Computed values

[PBEsol] hexagonal palladium monotelluride: volume = 21.0 Å³/atom; vs lab value: volume = 21.17 Å³/atom (diffraction)
[PBEsol] gold tin antimonide Au5Sn2Sb2 (C2/m): density of states within about 0.4 eV of the Fermi level = 0.379 states/eV per atom
[HSE06] Sc6Zn5Si (Cmmm), (010) surface, 21.0 Å film: computed band gap = 0.00 eV
[r2SCAN] intermetallic FePt3(0001) surface (P6_3/mmc), 8.9 Å thick: net moment = 1.18 μB/atom
[PBEsol] PdS (P-3m1), neutral O interstitial, under +2% of biaxial strain in the (0001) plane, 36-atom cell: density of states within about 0.4 eV of the Fermi level = 0.550 states/eV per atom
[r2SCAN] Ga6NP2As3 (Pm), Al substituting for Ga (site 6 of 6), 1 in 12: lattice constant a = 6.630 Å, lattice constant b = 3.832 Å, lattice constant c = 9.343 Å, mean distance from the doped site to its 4 nearest neighbours = 2.369 Å, change in volume per atom = 0.124 %
[r2SCAN] copper germanium sulfide (Imm2), N substitutional on S (N_S) (next to 3 Cu and 1 Ge), 1 out of 15: density of states within about 0.4 eV of the Fermi level = 0.194 states/eV per atom
[PBEsol] copper molybdenum tungsten oxide Cu4MoW3O14 (P1): longitudinal speed of sound in a polycrystal = 3.925 km/s, transverse speed of sound in a polycrystal = 1.873 km/s, elastic Debye temperature = 273.5 K
[PBEsol] lithium strontium iron nitride LiSr2Fe2N3 (C2/c), neutral Sr vacancy defect (Vac_Sr), calculated in a cell of 32 atoms: mean outward shift of the defect site's first shell of neighbours = 0.140 Å, largest shift of a host atom = 0.567 Å
[rMS-RPBEl] hafnium zirconium vanadium sulfide HfZrVS6 (R3) (remark: doubtful: the cells may be in different spin or electronic states, so their differences needn't come from the stated change): density of states within about 0.2 eV of the Fermi level = 0.524 states/eV per atom, spin polarisation near the Fermi level = 97.52 %, largest spin moment on one atom = 1.208 μB
[HSE06] dinickel silicide(111) surface (Fm-3m), 12.1 Å thick (remark: doubtful): work function = 4.48 eV; vs lab value: Ni2Si (Pnma): work function = 4.94 eV
[LDA] InAl2BAs4 (R3m), (11-20) surface, 3.9 Å film (remark: doubtful: it includes the strain energy of another functional's geometry): surface energy = 0.51 J/m2
[r2SCAN] titanium iron phosphide TiFeP (Pnma): volume = 12.1 Å³/atom
[r²SCAN+SOC] intermetallic TaRh6Pt5(010) surface (Cmmm), 17.4 Å thick (remark: doubtful: it includes the strain energy of another functional's geometry): surface energy = 2.19 J/m2
[LDA] intermetallic Ca5Pd4Ag (P4/mmm): density of states within about 0.2 eV of the Fermi level = 0.336 states/eV per atom
[HSE06] intermetallic CoPt2Ni3(10-10) surface (P-3m1), 6.8 Å thick (remark: doubtful: it includes the strain energy of another functional's geometry): surface energy = 1.79 J/m2
[PBEsol+DMFT] molybdenum disilicide (Pnma): largest lasting moment of a d shell in the paramagnet = 0.071 μB, largest instantaneous moment of a d shell = 1.684 μB, mass enhancement of the quasiparticles = 1.071
[LDA (VWN)] Co2Pt, (110) film, about 7 Å thick ({100} on the underlying cubic axes), with Rh for the outermost Co: density of states within about 0.2 eV of the Fermi level = 1.555 states/eV per atom, spin polarisation near the Fermi level = -13.36 %, largest spin moment on one atom = 1.758 μB
[PBEsol] calcium manganese tantalum oxide Ca2MnTaO6 (P2_1/m), neutral Ca vacancy defect (Vac_Ca) (site 2 of 2), 40-atom simulation cell, with respect to the elemental phases: defect formation energy = 4.99 eV
[evGW0@r²SCAN] CuBa4NaC2O10 (I-42m), neutral Ba vacancy defect (Vac_Ba), calculated in a cell of 36 atoms: computed widest gap near the Fermi level = 3.385 eV, computed gap between filled and empty levels = 3.385 eV
[WC] intermetallic Rh3Pt5 (I4/mmm), Zn substitutional on Pt (Zn_Pt) (next to 8 Pt and 4 Rh), 5% Zn-doped: density of states within about 0.4 eV of the Fermi level = 1.511 states/eV per atom
[r2SCAN] Zr2NiS4 (Cm), neutral Ni-on-S antisite (site 2 of 4), 35-atom cell, from the pure elements: defect formation energy = 4.15 eV
[PET-OMat-S (machine-learned potential)] intermetallic Zr6CoSn2 (P-62m), neutral Zr vacancy defect (Vac_Zr) (14-fold site), 27-atom simulation cell, with respect to the elemental phases: defect formation energy = 2.76 eV
[LDA] calcium silver gallium germanide Ca2AgGa3Ge4 (P-4m2): density of states within about 0.4 eV of the Fermi level = 0.340 states/eV per atom